Simulation summary

ordered MgSn₀.₅Si₀.₅N₂ (I-4) was studied in PET-MAD-S 1.6 (machine-learned potential), where its B0 equals 150 GPa. ordered AlAs₀.₇₅P₀.₂₅ (P-43m) was studied in PBEsol+D3(BJ), where its B0 equals 80 GPa. Within DFT-PBE, IrPd2NiGe2 (P21/m) is found to have a B0 of 163 GPa. BiNa₂SbO₆ (R3) was studied in MACE-MPA-0+D3(BJ) (machine-learned potential), where its B0 equals 77 GPa. AgFe₃ (Pm-3m) was studied in EAM (force field), where its B0 equals 112 GPa. Al₂YGdO₆ (R32) was studied in MACE-MPA-0 (machine-learned potential), where its B0 equals 193 GPa. InAs was studied in GFN1-xTB (tight binding), where its B0 equals 53 GPa. Experimentally, it has a bulk modulus of 58 GPa. ordered Zr₀.₅Ti₀.₅GeSi (P2) was studied in MACE-MPA-0 (machine-learned potential), where its B0 equals 129 GPa. Within optB88-vdW, ordered Hf₀.₅Ti₀.₅Se₂ (P-3m1) is found to have a B0 of 36 GPa. Within SevenNet-l3i5+D3(BJ) (machine-learned potential), GdY2N3 (P-3m1) is found to have a B0 of 162 GPa. Within PBEsol+U, BaSrZrTiO6 (F-43m) is found to have a B0 of 173 GPa. hawleyite (CdS) was studied in PBEsol+D3(BJ), where its B0 equals 68 GPa. When CdS (P63mc) is measured, the bulk modulus is 62 GPa. Within SevenNet-l3i5 (machine-learned potential), Al2InGaO6 (R3) is found to have a B0 of 193 GPa. Within EAM (force field), Ni₂Mo₂Fe (C2/m) (remark: not the ground state) is found to have a B0 of 152 GPa. Within MACE-MPA-0 (machine-learned potential), ordered PbS₀.₈Se₀.₂ (R-3m) is found to have a B0 of 48 GPa. Within MACE-MPA-0+D3(BJ) (machine-learned potential), ordered WSe₁.₂₅Te₀.₇₅ (P3m1) is found to have a B0 of 57 GPa.